{"formula": "tetragonal IrTa", "sg": "P4/mmm, no. 123", "expt.": "IrTa (Pmma): volume = 15.47 Å³/atom (diffraction)", "xc": "DFT (PBEsol)", "volume per atom [Å³/atom]": 15.6}
{"formula": "hexagonal Al2Sr", "sg": "P6/mmm, no. 191", "xc": "DFT (LDA)", "remark": "without LO-TO splitting", "top zone-centre optical mode [cm⁻¹]": 343}